1. chalcopyrite CuInTe2: GGA-PBE a 6.294 angstrom, c-axis length 12.632 angstrom; vs experiment: a = 6.161 Å (chalcopyrite)
2. claudetite (As2O3) in P21/c, No. 14: GGA-PBEsol a 4.515 angstrom, b lattice parameter 12.830 angstrom, c-axis length 6.728 angstrom, unit cell parameter beta 126.27 °; vs experiment: a = 4.546, b = 13.001 Å (X-ray diffraction, on the paper's own axes)
3. Ti2GaN MAX phase: SCAN a 2.988 angstrom, c-axis length 13.222 angstrom; vs experiment: a = 3 Å (hexagonal)
4. B20 CoSi: revTPSS a 4.378 angstrom; vs experiment: a = 4.447 Å (FeSi type (B20), X-ray diffraction)
5. rock salt RbBr: vdW-DF2 a 7.005 angstrom; vs experiment: a = 6.877 Å (diffraction)
6. Pb4(BO3)2(SO4) in P21/c, No. 14: RPBE a 7.443 angstrom, b lattice parameter 16.221 angstrom, c-axis length 10.088 angstrom, unit cell parameter beta 109.80 °
7. orthorhombic GeSe: r²SCAN a 11.186 angstrom, b lattice parameter 3.788 angstrom, c-axis length 4.686 angstrom; vs experiment: a = 10.828, b = 3.834, c = 4.382 Å (orthorhombic Pnma, 300 K, Pnma setting, powder XRD, on the paper's own axes)
8. C15 ZrFe2 in Fd-3m, No. 227: revTPSS a 6.954 angstrom; vs experiment: a = 7.074 Å
9. vysotskite (PdS) in P42/m, No. 84: PBE+D3 a 6.428 angstrom, c-axis length 6.603 angstrom; vs experiment: a = 6.43, c = 6.63 Å (tetragonal)
10. NaBaP3O9 in P212121, No. 19: BLYP a 5.981 angstrom, b lattice parameter 11.391 angstrom, c-axis length 12.593 angstrom; vs experiment: a = 5.785, b = 11.055, c = 12.278 Å (diffraction, on the paper's own axes)
11. alpha-WB in I41/amd: MS2 a 3.118 angstrom, c-axis length 16.829 angstrom; vs experiment: a = 3.11, c = 16.92 Å (tetragonal)
12. LuSi in Cmcm: r²SCAN a 4.135 angstrom, b lattice parameter 10.231 angstrom, c-axis length 3.750 angstrom; vs experiment: a = 4.15, c = 3.75 Å (on the paper's own axes)
13. B2 ScPt in Pm-3m, No. 221: LAK a 3.318 angstrom; vs experiment: a = 3.268 Å
14. B2 LuIr in Pm-3m, No. 221: optB86b-vdW a 3.332 angstrom; vs experiment: a = 3.33 Å (CsCl type)
15. GaCl3 in C2/m, No. 12: HSEsol a 12.592 angstrom, b lattice parameter 6.976 angstrom, c-axis length 7.320 angstrom, unit cell parameter beta 127.71 °
16. CuAs2O4 in P42/mbc, No. 135: r²SCAN+U a 8.648 angstrom, c-axis length 5.553 angstrom; vs experiment: a = 8.592, c = 5.573 Å (tetragonal trippkeite (schafarzikite type), crystal structure determination)
17. β-Ag8SnSe6: vdW-DF2 (remark: it relaxed far from the starting structure) a 8.339 angstrom, b lattice parameter 8.237 angstrom, c-axis length 11.857 angstrom; vs experiment: a = 7.917, b = 7.822, c = 11.045 Å (diffraction, on the paper's own axes)
18. Cr3Si-type Nb3Al: vdW-DF3-opt2 a 5.165 angstrom; vs experiment: a = 5.187 Å (experimental column of Table I)
19. orthorhombic SmAlO3: revPBE+D3 a 5.306 angstrom, b lattice parameter 7.486 angstrom, c-axis length 5.290 angstrom; vs experiment: a = 5.29, b = 7.474, c = 5.291 Å (diffraction, on the paper's own axes)
20. Na3Li(SO4)2·6H2O in R3c: rev-vdW-DF2 a 8.419 angstrom, c-axis length 30.209 angstrom; vs experiment: a = 8.44, c = 30.19 Å
21. rhombohedral CsGeI3: vdW-DF3-opt2 a 8.317 angstrom, c-axis length 10.420 angstrom; vs experiment: a = 8.358, c = 10.61 Å (293 K, diffraction)
22. C14 ScFe2 in P63/mmc, No. 194: revPBE+D3 a 4.838 angstrom, c-axis length 7.940 angstrom; vs experiment: a = 4.954, c = 8.104 Å (powder, energy-dispersive XRD at zero pressure)
23. Cr5B3 in I4/mcm, No. 140: B3LYP a 5.494 angstrom, c-axis length 10.099 angstrom; vs experiment: a = 5.46 Å (Cr5B3 type)
24. orthorhombic BiTaO4: B3LYP a 5.734 angstrom, b lattice parameter 11.938 angstrom, c-axis length 5.048 angstrom; vs experiment: a = 5.638, b = 11.773, c = 4.961 Å (diffraction, on the paper's own axes)